DFT results

MgIn2SeS2Te (space group P1)
functional: LDA
conduction-band effective mass: 0.17 m_0

antiperovskite K3AuO
functional: SevenNet-0 (machine-learned potential)
atomic volume: 30.2 Å³/atom
experiment: volume 28.78 Å³/atom (diffraction)

Cd3Hg3S4Te2 (space group P3m1)
functional: r2SCAN
mass density: 6.377 g/cm3
average nearest-neighbor distance ⟨d_NN⟩: 2.603 angstrom
a: 4.321 angstrom
c-axis length: 21.30 angstrom
avg. NN distance at the Hg site (4 neighbors): 2.680 angstrom

Nb5Pt (space group C2/m)
functional: HSE06
remark: without LO-TO splitting
highest phonon wavenumber at q = 0 (without LO–TO splitting): 253 1/cm

Y2MnFe3Al4C2 (space group Fmmm)
functional: MACE-MPA-0 (machine-learned potential)
atomic volume: 13.9 Å³/atom

Zn4AuCu (space group P4/mmm)
functional: PET-MAD-S 1.6 (machine-learned potential)
remark: without LO-TO splitting
highest phonon wavenumber at q = 0 (without LO–TO splitting): 192 1/cm

Rb3RhH6 (space group Fm-3m), -2.4% uniaxial strain along [110]
functional: HSE06
calculated minimum direct band gap: 4.610 eV

TiNBr (space group R-3m)
functional: DD-r²SCANH+SOC
calculated E_gap: 1.51 eV